Computed values

| Compound | Space group | System | Theory | Remark | Result | measured |
|---|---|---|---|---|---|---|
| Ga3In2P5 | C2 | - | DFT-LDA | doubtful: it includes the strain energy of another functional's geometry | ΔE_f -0.32 eV/atom | - |
| Zn2GeSe4 | I-42d | - | DFT (PBEsol) | - | atomic volume 23.0 Å^3/atom | - |
| lithium carbonate | P6_3/mcm | - | HSE06 hybrid DFT | - | calculated maximum bandgap in the neighbourhood of the Fermi energy 5.818 eV; calculated gap between the highest occupied and lowest unoccupied levels 5.818 eV | Li2CO3 (C2/c): optical gap 7.5 eV (roughly, between 7.1 and 7.6 eV by the onset's assumed shape, at 295 K, by reflection electron energy loss spectroscopy) |
| RuZr5 | P4/mmm | (110) slab, d_slab = 4.6 Å | HSE06 hybrid DFT | - | E_vac − E_F 3.87 eV | - |
| Zr3N2 | Immm | (010) surface, 9.0 Å film | PET-OMAD-S (machine-learned potential) | - | γ_surf 1.67 J/m^2 | - |
| Ga3PdCa3Ge2 | P31m | Si atom occupying a Ge lattice site, 1/6 substitution | r2SCAN+SOC | doubtful: it includes the strain energy of another functional's geometry | substitution energy E_sub 0.38 eV | - |
| Sn2Ge5 | P-1 | neutral missing Sn atom (next to 2 Ge and 2 Sn), supercell of 28 atoms, under tin-rich conditions | r2SCAN meta-GGA | - | energy of formation 2.01 eV | - |
| Ni2Ti3Si4 | C2/m | - | MACE-MPA-0 (machine-learned potential) | - | bulk elastic modulus 146 GPa | - |
| HfNi2Ge2 | P4/nmm | (100) slab, d_slab = 7.5 Å | r2SCAN meta-GGA | - | average nearest-neighbor distance ⟨d_NN⟩ 2.390 Å; distance between the top and bottom atomic planes of the slab 6.121 Å; shortest interatomic distance d_min 2.277 Å | - |
| TlScK2I6 | R3 | Se atom occupying an I lattice site (site 2 of 2), 1/24 substitution | r2SCAN meta-GGA | - | total spin magnetic moment of the cell 1 μ_B; maximum local spin moment 0.466 μ_B | - |
| OsOCl2 | Immm | sheet, 2 layers | rVV10 | - | cleavage energy E_cl 0.38 J/m^2 | - |
| kotulskite (palladium monotelluride) | - | Ta atom occupying a Pd lattice site, 1/16 substitution | optB88-vdW | doubtful: it includes the strain energy of another functional's geometry | substitution energy E_sub 0.79 eV | - |
| PtNi2IrSc2 | C2/m | - | r2SCAN meta-GGA | doubtful: the cell and its end members may not have kept one structure | energy relative to the composition-weighted average of Sc2IrNi3 and Sc2IrPt3 in their R-3m forms -61.48 meV atom⁻¹ | - |
| Y3As2PO12 | C222 | - | DFT (PBEsol) | - | ΔE_f -2.41 eV/atom | - |
| VZr2N2 | C2/m | (100) slab, d_slab = 9.0 Å | DFT (PBEsol) | doubtful: differences from other cells or methods may come from unequal k-meshes, smearings or other settings | maximum local spin moment 0.935 μ_B | - |
| Zn6Ag6Sr | C2/m | neutral Zn-on-Ag antisite defect (site 2 of 3), 26 atoms per supercell, pure elements as reference | r2SCAN meta-GGA | - | energy of formation -0.03 eV | - |